DFT results

- orthorhombic HfSnPbCaO₆ (Pmm2): B3LYP calculated band gap 5.14 eV
- tetragonal InSi₂NbO₈ (I4̄m2): mBJ calculated band gap 3.85 eV
- orthorhombic BiScO₂Se (Cmcm): r2SCAN meta-GGA calculated band gap 1.30 eV
- (010) orthorhombic Sr₃As₄ surface (Fdd2), 13.3 Å thin film: DFT (PBEsol) calculated band gap 0.64 eV
- (100) tetragonal BiSn surface (I4̄m2), 12.4 Å thin film: r2SCAN meta-GGA calculated band gap 0.00 eV
- BiTeCl (P63mc), sheet, 3 layers: HSE06@PBE calculated band gap 0.89 eV; vs experimental value: BiTeCl (P63mc): band gap 0.77 eV (an absorption edge that doping may raise slightly, at 5 K, by infrared transmission, on thin flakes)
- hexagonal InCsO₂ (P6₃/mmc): LAK calculated band gap 3.00 eV
- RhTaO4 (I41md), (110) surface, 9.5 Å film: revTPSS calculated band gap 0.64 eV
- monoclinic Bi₄Sb₂Te₉ (C2/m), two-dimensional crystal, 2L: rVV10 calculated band gap 0.43 eV
- α-PbO2-type SnO2 (Pbcn): revPBE+D3(BJ) calculated band gap 1.09 eV; vs experimental value: SnO2 (Pbcn): band gap 3.74 eV (film, optical transmission)
- (010) monoclinic AlGaN₂ surface (Cm), 4.8 Å thin film: HSE06@PBE calculated band gap 2.77 eV
- (100) orthorhombic TiSi surface (Cmmm), 5.4 Å thin film: DFT (PBE) calculated band gap 0.00 eV; vs experimental value: bulk TiSi (Pnma): band gap 0 eV (metallic, no gap)